Calculated properties

SrBi2S4 [R3m], R3m order with 20% unlike pairs by rev-vdW-DF2 => mean atomic volume 26.1 Å³/atom
LaZrN2 [R-3m, no. 166] by r²SCAN => mean atomic volume 14.6 Å³/atom
SrMg3PbN4 [P-1], P1 order with 27% unlike pairs by PET-MAD-S 1.6+D3(BJ) (machine-learned potential) => mean atomic volume 14.4 Å³/atom
C2H8N4O3 [P21/c], at 2 GPa by PET-OMat-S+D3(BJ) (machine-learned potential) => mean atomic volume 7.8 Å³/atom; vs observed: C2H8N4O3 (P21/c) at ambient pressure: volume 8.65 Å³/atom (293 K, diffraction)
Li3AgY4Se8 [P-3m1, no. 164] by mBEEF => mean atomic volume 23.8 Å³/atom
ordered Sr0.5Ca0.5O [R-3m, no. 166], under biaxial strain of +2% in the (0001) plane by HSE => mean atomic volume 16.0 Å³/atom
Al2TaNbO8 [Cm] by GGA-PBEsol => mean atomic volume 11.8 Å³/atom
Pb3BeS4 [P4/mmm, no. 123] by PET-MAD-S 1.6 (machine-learned potential) => mean atomic volume 25.2 Å³/atom
Hf2Ta3Si4 [P21/c, no. 14] by r²SCAN+SOC => mean atomic volume 16.2 Å³/atom
TiHf2NbO8 [Cm, no. 8], -2.4% uniaxial strain parallel to [001] by r²SCAN => mean atomic volume 13.0 Å³/atom
MgCdSe2 [P3m1] by DFT-LDA => mean atomic volume 26.8 Å³/atom
Ga2Ge3S3Te3 [R3m] by rVV10 => mean atomic volume 24.8 Å³/atom
AuBe5-type UNi5, under biaxial strain of +4.5% in the (111) plane by BEEF-vdW => mean atomic volume 13.8 Å³/atom
MnB2GeO6 [R-3, no. 148], AFM, alternating (10-10) planes by GGA-PBEsol => mean atomic volume 9.1 Å³/atom
K6Fe2O5 [Cm, no. 8], +0.8% uniaxial strain parallel to [001] by SevenNet-l3i5 (machine-learned potential) => mean atomic volume 21.2 Å³/atom
ordered Cd0.5Zn0.5Te [P4/mmm, no. 123] by N12 => mean atomic volume 25.3 Å³/atom
ordered Cs0.5Rb0.5CdBi [P4mm, no. 99] by GGA-PBEsol => mean atomic volume 36.5 Å³/atom
Sc3GaAl3N7 [R3m, no. 160], +1% uniaxial strain parallel to [1-100] by PET-MAD-S 1.6 (machine-learned potential) => mean atomic volume 9.8 Å³/atom
ordered Zn0.25Hg0.75S [P-43m, no. 215] by vdW-DF3-opt1 => mean atomic volume 24.0 Å³/atom
Pt5AuP [P4/mmm, no. 123] by DFT-LDA => mean atomic volume 15.1 Å³/atom
NbMoN2 [P-3m1, no. 164] by MACE-MPA-0 (machine-learned potential) => mean atomic volume 10.5 Å³/atom
C5FeO5 [C2/c], -1.2% biaxial strain in the (100) plane by r²SCAN+rVV10 => mean atomic volume 14.5 Å³/atom; vs observed: unstrained C5FeO5 (C2/c): volume 16.01 Å³/atom (diffraction)
ZrPtS4 [I41md, no. 109] by r²SCAN => mean atomic volume 20.8 Å³/atom
Ni2Cu2InBi [P-6m2, no. 187] by HSE => mean atomic volume 15.2 Å³/atom
C10H10O2S2 [C2/c, no. 15] by HSE06+D3 => mean atomic volume 10.5 Å³/atom; vs observed: volume 10.54 Å³/atom (153 K, diffraction)
NiCu5 [Cmmm, no. 65], external pressure of 10 GPa by vdW-DF2 => mean atomic volume 12.0 Å³/atom
V5Pd [C2/m, no. 12], under biaxial strain of -1.5% in the (001) plane by HSE => mean atomic volume 13.0 Å³/atom
Ba3W2O9 [R-3m, no. 166] by GGA-PBEsol => mean atomic volume 13.9 Å³/atom; vs observed: Ba3W2O9 (R-3c): volume 14.80 Å³/atom (diffraction)
L12 AlCo3, under biaxial strain of -1.5% in the (001) plane by EAM (force field) => mean atomic volume 9.6 Å³/atom
Nb3W4Mo [I4/mmm, no. 139], external pressure of 10 GPa by r²SCAN => mean atomic volume 16.0 Å³/atom
NaLiHfF6 [P312, no. 149] by DFT-LDA => mean atomic volume 11.5 Å³/atom
Y6AsP4Bi [C2/m, no. 12], -0.8% uniaxial strain parallel to [001] by GGA-PBEsol => mean atomic volume 23.5 Å³/atom